DFT results

rock-salt zirconium(IV) carbide | r2SCAN meta-GGA | ΔH$_f$: -1.00 eV per atom [experiment: formation enthalpy -202 kJ/mol (cubic, 298 K)]
trirutile cobalt(II) tantalate | revPBE+D3 (remark: D3 may have made this false) | volume per atom: 11.6 A^3/atom [experiment: volume 11.43 Å³/atom (diffraction)]
NiO (space group Fm-3m) | optB88-vdW | ΔH$_f$: -0.85 eV per atom [experiment: formation enthalpy -239.7 kJ/mol (rocksalt, 298 K)]
rutile chromium(IV) oxide | BEEF-vdW | ΔH$_f$: -1.91 eV per atom [experiment: formation enthalpy -582.8 kJ/mol (298 K)]
rhombohedral indium trifluoride (space group R-3c), based on the r2SCAN crystal structure | G0W0 and the Bethe-Salpeter equation, for the lowest exciton, which may be dark or indirect | computed optical gap: 7.50 eV [experiment: band gap 8.2 eV]
V6O13 (space group C2/m) | r2SCAN meta-GGA | unit-cell parameter a: 11.859 Å | b-axis lattice constant: 3.659 Å | cell length c: 10.127 Å | β angle: 100.75 degrees [experiment: a = 11.922, b = 3.68, c = 10.138 Å (on the paper's own axes)]
calcite-type iron(III) borate (space group R-3c) | rVV10 | ΔH$_f$: -1.94 eV per atom
orthorhombic molybdenum(II) iodide (space group Cmce) | optB88-vdW | unit-cell parameter a: 15.848 Å | b-axis lattice constant: 12.682 Å | cell length c: 12.676 Å [experiment: a = 15.803, b = 12.562, c = 12.562 Å (diffraction, on the paper's own axes)]
rhombohedral B4C (space group R-3m), on the r2SCAN structure | G0W0 and the Bethe-Salpeter equation, for the lowest exciton, which may be dark or indirect | computed optical gap: 2.50 eV [experiment: band gap 2.1 eV (rhombohedral, 298 K, listed as direct)]
A15 Cr$_3$Ir | optB88-vdW | ΔH$_f$: -0.08 eV per atom
pyrite-type platinum diantimonide (space group Pa-3) | r2SCAN meta-GGA | ΔH$_f$: -0.53 eV per atom [experiment: formation enthalpy -159.6 kJ/mol (powder, high-temperature direct synthesis calorimetry)]
cubic GdPd$_3$ (space group Pm-3m) | r2SCANh | Gd spin magnetic moment m$_s$: 7.04 μ_B